First-principles data

MgV6P4 (P-6m2), Se substituting for P (6-fold site), 1 in 12 by r2SCAN → density of states within about 0.4 eV of the Fermi level 0.799 states/eV per atom
CrFe2Rh (I4/mmm), (100) surface, 5.4 Å film by PBEsol (remark: doubtful) → magnetic moment 0.6 μB per atom
α-NiMoO4 (C2/m), Be substituting for Ni (site 1 of 2), 1 in 4 by HSE06 → calculated widest gap near the Fermi level 3.881 eV, calculated gap between filled and empty levels 3.881 eV, net spin moment of the cell 6 μB, largest spin moment on one atom 1.738 μB; vs observed: undoped NiMoO4 (C2/m): band gap 2.0 eV
MgCd$_3$Hg$_2$Te$_6$ (P1), In atom occupying a Hg lattice site (site 1 of 2), 1 of 4 replaced by r2SCAN → substitution energy 0.1 eV
Y$_5$ZrN$_6$ (C2/m), C atom occupying a N lattice site (site 1 of 2), 1 of 18 replaced by LDA (remark: doubtful: it includes the strain energy of another functional's geometry) → substitution energy 3.8 eV
NbWSi$_2$C$_4$ (P3m1) by PBEsol → density of states within about 0.4 eV of the Fermi level 0.362 states/eV per atom
(11$\bar{2}$0) KLaS$_2$ surface (R$\bar{3}$m), 4.2-Å-thick slab by LDA (remark: doubtful: it includes the strain energy of another functional's geometry) → surface energy 0.7 J/m²
In$_3$BiSb$_2$S$_6$ (Cm) by HSE06 → calculated band gap 0.9 eV
(1 1 0) Ru$_5$GeSi$_4$ surface (P4/mmm), 8.3-Å-thick slab by PBEsol → work function 5.0 eV
Ti$_3$Pd$_2$ (P4/mmm) by r²SCAN+rVV10 → magnetic moment 0.2 μB per atom
(11$\bar{2}$0) Y$_2$RhZn$_6$ surface (P$\bar{3}$m1), 5.6-Å-thick slab by HSE06 (remark: doubtful: it includes the strain energy of another functional's geometry) → surface energy 1.2 J/m²
(11$\bar{2}$0) Ca$_2$Mg$_2$Cu surface (R$\bar{3}$m), 5.2-Å-thick slab by r2SCAN → surface energy 0.6 J/m²
GaAl$_3$B$_4$CN$_7$ (P1), far configuration by HSE06 (remark: doubtful: it includes the strain energy of another functional's geometry) → interaction energy of the pair (negative for attraction) -1.731 eV
Sr$_2$Au$_3$Zn$_4$Sn (P$\bar{4}$m2) by optPBE-vdW → density of states within about 0.4 eV of the Fermi level 0.435 states/eV per atom
(0 1 0) In$_2$MnZr$_2$S$_6$ surface (C2/m), 5.4-Å-thick slab by HISS (remark: not the ground state) → magnetic moment 0.3 μB per atom
(1 0 0) BaCaSb surface (P4/nmm), 9.9-Å-thick slab by r²SCAN+D3(BJ)+SOC → surface energy 0.6 J/m²
Sc$_2$HfS$_4$ (Cmmm), neutral interstitial H, 28-site supercell by PBEsol → density of states within about 0.4 eV of the Fermi level 0.370 states/eV per atom
6R-TaS2 (R3m), N substituting for S (site 1 of 4), 1 in 16 by r²SCAN+D3(BJ) (remark: doubtful) → lattice constant c 35.72 Å
Nb2MoGa2 (P4/mbm), neutral H interstitial, 30-atom cell by LDA → density of states within about 0.4 eV of the Fermi level 0.475 states/eV per atom
CoAgCu (C2/m), neutral Co vacancy, 36-site supercell by PBEsol → mean outward shift of the defect site's first shell of neighbours -0.026 Å, largest shift of a host atom 0.261 Å
wurtz-stannite Cu$_2$CdSnS$_4$ by PBE0 → calculated gap between filled and empty levels 1.947 eV
Be2HgZnTe4 (P3m1) by r2SCAN → volume 27 Å³ per atom
CdSnO3 (Pnma) by r2SCAN → calculated band gap 1.6 eV; vs observed: band gap 3.0 eV (powder)
TiNb$_2$TaC$_4$ (P4/mmm) by PBEsol → formation energy -0.8 eV per atom
(10$\bar{1}$0) Sc$_2$Fe$_3$Al surface (P6$_3$/mmc), 4.3-Å-thick slab by PBEsol → surface energy 2.0 J/m²
(1 0 0) YRuSb$_2$ surface (P4/nmm), 13.0-Å-thick slab by HSE06 → work function 4.0 eV
(0 1 0) AgH$_3$NBr surface (P2$_1$/m), 11.8-Å-thick slab by r2SCAN → ionization energy 5.4 eV
(11$\bar{2}$0) Cd$_3$Zn$_2$S$_2$Te$_3$ surface (R3m), 8.5-Å-thick slab by LDA → electron affinity 4.1 eV
Ba$_3$SrRhAu (Pmm2) by r2SCAN → density 5.863 g/cm³, mean distance to the nearest neighbour 3.215 Å, lattice constant a 5.313 Å, lattice constant b 5.501 Å, lattice constant c 7.748 Å, mean distance from Sr to its 10 nearest neighbours 3.634 Å
Mo$_3$Ru$_2$Ni (P$\bar{6}$m2), neutral Ru vacancy, 54-site supercell by HISS → density of states within about 0.4 eV of the Fermi level 0.614 states/eV per atom
(0 0 1) Mg$_3$WN$_3$ surface (Cmcm), 6.6-Å-thick slab by PBEsol → work function 3.4 eV
(10$\bar{1}$0) YPt$_2$Al surface (P6$_3$/mmc), 3.7-Å-thick slab by r2SCAN → work function 3.5 eV